Calculated properties

In₂GaAs₃ (P6₃mc, #186), (0001)-plane biaxial strain: +1%, cell clamped out of plane; DFT (PBE); mean distance to the nearest neighbour 2.602 Å; shortest distance from As to its first shell of neighbours 2.513 Å; longest distance from As to its first shell of neighbours 2.698 Å
Fe₃GaB (Pm3̄m, #221), treated as non-magnetic; PW91; volume 11 Å³ per atom
w-BN (P63mc); DFT (PBE) (remark: without LO-TO splitting); top optical phonon 1116 cm⁻¹ [measured: BN (hexagonal, AA' stacking, P63/mmc): highest zone-centre phonon 1366 cm⁻¹ (Raman spectroscopy)]
NbRh₃ (Pm3̄m, #221); DFT (PBEsol); density of states within about 0.2 eV of the Fermi level 0.551 states/eV per atom; mean Fermi velocity 5.359 10⁵ m/s; shear modulus (Hill average) 164.7 GPa; Young's modulus (Hill average) 413.8 GPa; elastic constant C11 444.9 GPa; elastic constant C12 201.5 GPa
Mg₅Hg₃S₄Se₄ (R3m, #160), +3% (0001) biaxial strain; DFT (PBE); volume 27 Å³ per atom
LaYAl₂O₆ (R32, #155), +2.4% (0001) biaxial strain; MACE-MPA-0 (machine-learned potential); volume 11 Å³ per atom
LaAg2 (P6/mmm); SCAN; density of states within about 0.2 eV of the Fermi level 0.742 states/eV per atom; mean Fermi velocity 4.741 10⁵ m/s
copper; DFT (PBE); density of states within about 0.2 eV of the Fermi level 0.306 states/eV per atom; mean Fermi velocity 10.88 10⁵ m/s; shear modulus (Hill average) 49.45 GPa; Young's modulus (Hill average) 132.5 GPa; elastic constant C44 76.68 GPa; transverse speed of sound in a polycrystal 2.380 km/s [measured: shear modulus 47 GPa (298 K), Young's modulus 130 GPa (fcc, 298 K), C44 75 GPa (single crystal, 300 K), transverse speed of sound 2.27 km/s (298 K)]